Computed values

Crystal, Symmetry, Case, Method, Remark, Result, experimental value
KLuO2, R-3m, "neutral vacant lutetium site, calculated in a cell of 28 atoms", DD-r2SCANH, -, theoretical largest gap near EF 4.503 eV; theoretical electronic gap between occupied and empty levels 1.567 eV; total magnetic moment per cell 3 μB; maximum spin magnetic moment on a single atom 0.507 μB, -
BaMgLa2O5, Immm, "neutral vacant lanthanum site, calculated in a cell of 45 atoms", DD-r2SCANH, -, theoretical largest gap near EF 2.054 eV; total magnetic moment per cell 3 μB; maximum spin magnetic moment on a single atom 0.606 μB, -
KTlS3, Cc, "sulfur-site phosphorus (next to 2 S), substituted fraction x = 1/24", TASK, -, theoretical largest gap near EF 0.821 eV; theoretical electronic gap between occupied and empty levels 0.821 eV, -
Cd4ZnSe2Te3, C2, "tellurium-site arsenic (site 3 of 3), substituted fraction x = 1/9", DFT (r2SCAN), -, theoretical largest gap near EF 0.881 eV; theoretical electronic gap between occupied and empty levels 0.000 eV, -
ScAuO3, Cmmm, -, DD-r2SCANH, -, theoretical largest gap near EF 2.346 eV; theoretical electronic gap between occupied and empty levels 2.346 eV, -
ordered CdS0.875Se0.125, P3m1, -, HSE12, -, theoretical largest gap near EF 2.109 eV; theoretical electronic gap between occupied and empty levels 2.109 eV, -
HfCl2Br2, P2/c, "hafnium-site lanthanum, substituted fraction x = 1/6", DSH, -, theoretical largest gap near EF 2.836 eV; theoretical electronic gap between occupied and empty levels 2.613 eV; total magnetic moment per cell 1 μB; maximum spin magnetic moment on a single atom 0.496 μB, -
MgCd6ZnSe8, P-42m, "selenium-site tellurium (next to 3 Cd and 1 Mg), substituted fraction x = 1/16", DFT (PBEsol), -, theoretical largest gap near EF 0.750 eV; theoretical electronic gap between occupied and empty levels 0.750 eV, -
ZrS2, P63mc, "sulfur-site chlorine (site 1 of 2), substituted fraction x = 1/16", DFT (LDA), -, theoretical largest gap near EF 0.763 eV; theoretical electronic gap between occupied and empty levels 0.000 eV, "undoped ZrS2 (1T octahedral layered, P-3m1): band gap = 1.68 eV"
Nb2AgF12, -, sheet, HSE03+SOC, -, theoretical largest gap near EF 4.520 eV; theoretical electronic gap between occupied and empty levels 0.000 eV, -
Tl2Pb2Se3, P-1, "lead-site indium, substituted fraction x = 1/8", DFT (r2SCAN), -, theoretical largest gap near EF 0.292 eV; theoretical electronic gap between occupied and empty levels 0.000 eV, -
Sr3As2, C2/m, "arsenic-site tin, substituted fraction x = 1/14", B1WC, -, theoretical largest gap near EF 0.501 eV; theoretical electronic gap between occupied and empty levels 0.501 eV; total magnetic moment per cell 1 μB; maximum spin magnetic moment on a single atom 0.464 μB, -
WMo3S3Se5, P1, -, r2SCAN0, -, theoretical largest gap near EF 2.297 eV; theoretical electronic gap between occupied and empty levels 2.297 eV, -
SnZnS2, -, 2D sheet, GAM, -, theoretical largest gap near EF 1.932 eV; theoretical electronic gap between occupied and empty levels 1.932 eV, -
Al11RhO18, Cm, close pair, DD-RSH-CAM, -, theoretical largest gap near EF 7.486 eV; theoretical electronic gap between occupied and empty levels 7.486 eV, -
Ga5Al3N7P, Cm, "aluminum-site indium (site 2 of 3), substituted fraction x = 1/6", r2SCAN+rVV10, -, theoretical largest gap near EF 0.240 eV; theoretical electronic gap between occupied and empty levels 0.240 eV, -
Pb4S3Se, Cmmm, "As substituting for S (site 3 of 3), 1 in 12", hybrid DFT (HSE06), -, theoretical largest gap near EF 0.538 eV; theoretical electronic gap between occupied and empty levels 0.000 eV, -
Fr2NaRhF6, Fm-3m, "O substituting for F, 1 in 18", DFT (PBEsol), -, theoretical largest gap near EF 0.685 eV; theoretical electronic gap between occupied and empty levels 0.000 eV, -
SrHfO3, Cmcm, -, TM, -, theoretical largest gap near EF 4.072 eV; theoretical electronic gap between occupied and empty levels 4.072 eV, "SrHfO3 (cubic perovskite, Pm-3m): band gap = 6.1 eV"
Mg6S5Se, C2/m, -, DFT (PBEsol), -, theoretical largest gap near EF 2.499 eV; theoretical electronic gap between occupied and empty levels 2.499 eV, -
rutile GeO2, P42/mnm, "germanium-site selenium, 25% Se doping", evGW0@r2SCAN, -, theoretical largest gap near EF 2.885 eV; theoretical electronic gap between occupied and empty levels 2.885 eV, "undoped GeO2 (rutile, P42/mnm): band gap = 4.6 eV (single crystal, spectroscopic ellipsometry)"
SnGe5Se5Te, P3m1, "tin-site bismuth, substituted fraction x = 1/4", DFT (r2SCAN), -, theoretical largest gap near EF 0.253 eV; theoretical electronic gap between occupied and empty levels 0.000 eV, -
KB2TaO6, Pmn21, "neutral vacant potassium site, calculated in a cell of 40 atoms", DD-r2SCANH, "doubtful: a hybrid seldom loses a moment, so this one has probably kept a false state from its start", theoretical largest gap near EF 5.833 eV; theoretical electronic gap between occupied and empty levels 0.000 eV; total magnetic moment per cell 0.000 μB; maximum spin magnetic moment on a single atom 0.132 μB, -
CaPd3S4, Pm-3n, "N substituting for S, 1 in 16", CAM-B3LYP, doubtful, theoretical largest gap near EF 2.228 eV; theoretical electronic gap between occupied and empty levels 2.228 eV, -